| crystal | symmetry | system | method | remark | result | experiment |
|---|---|---|---|---|---|---|
| 1T-niobium ditelluride | #164 | biaxially strained by +3% in the (0001) plane | PBE+D3(BJ) | - | density of states within about 0.2 eV of the Fermi energy 0.689 states/eV per atom; average band velocity magnitude at EF 4.189 10⁵ m/s; elastic strain energy 17.28 meV atom⁻¹; mean in-plane normal stress in the tension-positive convention 3.506 GPa | - |
| AgAuPb4 | #97 | - | SCAN | - | density of states within about 0.2 eV of the Fermi energy 0.378 states/eV per atom | - |
| Pt3PdGe2Si2 | Pm | -0.75% biaxial strain in the (010) plane | revPBE | - | density of states within about 0.2 eV of the Fermi energy 0.259 states/eV per atom | - |
| Au (gold) | #225 | - | DFT (PBEsol) | - | density of states within about 0.2 eV of the Fermi energy 0.284 states/eV per atom; average band velocity magnitude at EF 13.34 10⁵ m/s; modulus of rigidity (Hill average) 25.08 GPa; Hill Young's modulus EH 71.84 GPa; elastic tensor component C11 195.5 GPa; elastic tensor component C12 167.6 GPa | shear modulus = 27 GPa, Young's modulus = 79 GPa (fcc, 293 K, annealed), C11 = 191 GPa (cubic, single crystal, 298 K, adiabatic), C12 = 162 GPa (fcc) |
| Sr2CeWS6 | #123 | pressure: 2 GPa | rSCAN | doubtful | density of states within about 0.2 eV of the Fermi energy 0.433 states/eV per atom; maximum local spin moment 0.002 μB | - |
| CuInO2 (copper indium oxide) | #99 | - | DFT (PBE) | - | density of states within about 0.2 eV of the Fermi energy 0.366 states/eV per atom; average band velocity magnitude at EF 4.911 10⁵ m/s | - |
| Mn2As (dimanganese arsenide) | #129 | - | r2SCAN meta-GGA | - | density of states within about 0.2 eV of the Fermi energy 0.521 states/eV per atom; spin polarization ratio near the Fermi energy -11.46 %; maximum local spin moment 3.963 μB | ordered moment = 3.7 μB (Cu2Sb (C38) type, for Mn, 298 K, A site, neutron diffraction) |
| Heusler TiRu2Al | #225 | - | r2SCAN+rVV10 | - | density of states within about 0.2 eV of the Fermi energy 0.854 states/eV per atom; average band velocity magnitude at EF 3.448 10⁵ m/s; modulus of rigidity (Hill average) 103.2 GPa; Hill Young's modulus EH 269.7 GPa; elastic tensor component C11 371.8 GPa; elastic tensor component C12 161.5 GPa | - |
| CdTiCo6C2 | #123 | - | DFT (PBE) | doubtful | density of states within about 0.2 eV of the Fermi energy 0.522 states/eV per atom | - |
| PdAg3Cu2Sn2 | #6 | +1% (100) biaxial strain, out-of-plane dimension fixed | DFT (PBE) | - | density of states within about 0.2 eV of the Fermi energy 0.315 states/eV per atom | - |
| LaAu | #63 | - | MS2 | - | density of states within about 0.2 eV of the Fermi energy 0.720 states/eV per atom; average band velocity magnitude at EF 4.444 10⁵ m/s | - |
| Pd2GeSi | P21/m | - | DFT (PBEsol) | - | density of states within about 0.2 eV of the Fermi energy 0.251 states/eV per atom | - |
| β-brass (CuZn) | #221 | - | WC | - | density of states within about 0.2 eV of the Fermi energy 0.254 states/eV per atom; average band velocity magnitude at EF 13.38 10⁵ m/s | - |
| γ′-NbCo3 | - | - | SCAN | - | density of states within about 0.2 eV of the Fermi energy 0.713 states/eV per atom; average band velocity magnitude at EF 2.985 10⁵ m/s | - |
| SbNbS4 | #187 | - | PBE+D3(BJ) | - | density of states within about 0.2 eV of the Fermi energy 0.644 states/eV per atom | - |
| rock-salt VN | Fm-3m | - | LDA+SOC | - | density of states within about 0.2 eV of the Fermi energy 0.820 states/eV per atom; average band velocity magnitude at EF 4.497 10⁵ m/s | - |
| MoReS2Te2 | P-6m2 | - | PBE+D3(BJ) | - | density of states within about 0.2 eV of the Fermi energy 0.354 states/eV per atom | - |
| TiTa2NbC4 | P2/m | - | DFT (PBE) | - | density of states within about 0.2 eV of the Fermi energy 0.343 states/eV per atom | - |
| MnFeNi2 | Pmmm | +2% biaxial strain in the (100) plane | RPBE | - | density of states within about 0.2 eV of the Fermi energy 0.777 states/eV per atom; spin polarization ratio near the Fermi energy -50.18 %; maximum local spin moment 3.316 μB | - |
| Ag2Pb3 | #164 | - | DFT (PBEsol) | - | density of states within about 0.2 eV of the Fermi energy 0.493 states/eV per atom | - |
| h-ZrRuP | P-62m | - | r2SCAN meta-GGA | - | density of states within about 0.2 eV of the Fermi energy 0.597 states/eV per atom | - |
| HfPt3Si4 | Pm | +2.4% uniaxial strain along [100] | SCAN | - | density of states within about 0.2 eV of the Fermi energy 0.450 states/eV per atom | - |
| ordered Hf0.5Zr0.5NbN2 | #25 | biaxially strained by +1% in the (001) plane | r2SCAN+rVV10 | - | density of states within about 0.2 eV of the Fermi energy 0.418 states/eV per atom | - |
| GeS | P63/mmc | - | LDA+SOC | - | density of states within about 0.2 eV of the Fermi energy 0.104 states/eV per atom | - |
| CuFeSe2 (copper iron selenide) | #156 | - | MS2 | - | density of states within about 0.2 eV of the Fermi energy 1.048 states/eV per atom; average band velocity magnitude at EF 1.877 10⁵ m/s; spin polarization ratio near the Fermi energy -44.13 %; maximum local spin moment 3.400 μB | - |
| bcc titanium | - | - | DFT (PBEsol) | - | density of states within about 0.2 eV of the Fermi energy 2.150 states/eV per atom; average band velocity magnitude at EF 3.093 10⁵ m/s | - |
| δ-tungsten mononitride | #187 | ε_[1-100] = +2.4%, uniaxial | AM05 | - | density of states within about 0.2 eV of the Fermi energy 0.529 states/eV per atom; average band velocity magnitude at EF 6.851 10⁵ m/s | - |
| Ti2TaCu3 | #156 | - | MS2 | - | density of states within about 0.2 eV of the Fermi energy 1.052 states/eV per atom | - |
| Sr2Ti2Bi2OF2 | #139 | - | LAK | - | density of states within about 0.2 eV of the Fermi energy 0.417 states/eV per atom | - |
| In3GaN3As | Pm | -2.4% uniaxial strain along [100] | r2SCAN meta-GGA | - | density of states within about 0.2 eV of the Fermi energy 0.093 states/eV per atom; elastic strain energy 5.678 meV atom⁻¹; uniaxial normal stress (compression negative) -4.294 GPa | - |
| ScTiCu2 | P4/mmm | - | PBE+D2 | - | density of states within about 0.2 eV of the Fermi energy 1.088 states/eV per atom; average band velocity magnitude at EF 2.433 10⁵ m/s; spin polarization ratio near the Fermi energy 26.34 %; maximum local spin moment 0.385 μB | - |
| MoPt5 | #8 | +3% (001) biaxial strain, out-of-plane dimension fixed | DFT-LDA | - | density of states within about 0.2 eV of the Fermi energy 1.015 states/eV per atom; elastic strain energy 46.65 meV atom⁻¹; mean in-plane normal stress in the tension-positive convention 15.87 GPa | - |